Simulation summary

Compound, Space group, System, Theory, Remark, Result, observed
Ca2CdI6, P-31m, -, HSE06+D3, -, volume 40.7 Å³/atom, -
NbPd2, -, "(010) surface slab, ~10 Å thick, outermost Pd replaced by Ni", DFT (r2SCAN), -, density of states within about 0.2 eV of the Fermi level 0.966 states/eV per atom, -
2H-WSe2, P63/mmc, -, r²SCAN+D3(BJ), -, volume 20.5 Å³/atom, volume 20.15 Å³/atom (diffraction)
RuRh4Al5, "P4/mmm, no. 123", "substitutional Ag on the Ru site, on 1 of 4 sublattice sites", hybrid DFT (HSE06), -, substitution energy 2.00 eV, -
Ti5WZn2, I4/mmm, "(100) surface, 9.0 Å film", BEEF-vdW, -, work function 4.36 eV, -
CeCo2P2, "I4/mmm, no. 139", "neutral Ce vacancy defect, 25-atom supercell, referenced to the pure elements", DFT (r2SCAN), doubtful: it includes the strain energy of another functional's geometry, formation energy 4.04 eV, -
SiSTe, "P2_1/c, no. 14", -, r²SCAN+D3(BJ), -, calculated band gap 2.18 eV, -
Ba2CuZn(11-20), "R3m, no. 160", 4.5 Å thick film, vdW-DF, doubtful: it includes the strain energy of another functional's geometry, surface energy 0.67 J/m2, -